DFT results

| Crystal | Space group | System | Functional | Remark | Result | measured |
|---|---|---|---|---|---|---|
| tetragonal Fr₂CuCl₅ | P4/mmm | biaxially strained by -1.5% in the (001) plane | HSE06 | doubtful: the k-mesh, or the interpolation on it, may be too coarse | largest spin moment on one atom 0.348 μB | - |
| orthorhombic CaCoOS | Cmc2₁ | - | HSE06 | - | largest spin moment on one atom 2.518 μB | CaCoOS (P63mc): ordered moment 2.72 μB (for Co, 8 K, neutron powder diffraction) |
| monoclinic CsK₂Cr₃Te₆ | C2/m | magnetic moments reversed on every other (001) plane | r²SCAN | - | largest spin moment on one atom 3.395 μB; energy relative to the ferromagnetic start -0.55 meV per Cr atom | - |
| monoclinic Sr₂Fe₂Ti₄O₁₃ | C2/m | - | r²SCAN | - | largest spin moment on one atom 4.070 μB | - |